Calculated properties

According to HSE, Ba2MgMoO6 (space group Fm-3m) has a calculated band gap of 3.57 eV. In the lab, Ba2MgMoO6 (Fm-3m) shows a band gap of 2.7 eV (powder, diffuse reflectance). According to GGA-PBEsol, Sr2AlNbO6 (space group Fm-3m) (+1.6% uniaxial strain along [110], other dimensions held) has a calculated band gap of 2.98 eV. At the HSE level, ferroelectric LiNbO3 (space group R3c) shows a calculated band gap of 5.13 eV. When LiNbO3 (R3c) is measured, the band gap is 4.0 eV (approximate value). At the LDA level, Li3Sb (space group Fm-3m) shows a calculated band gap of 0.72 eV. In the lab, Li3Sb (Fm-3m) shows a band gap of 1.25 eV (β).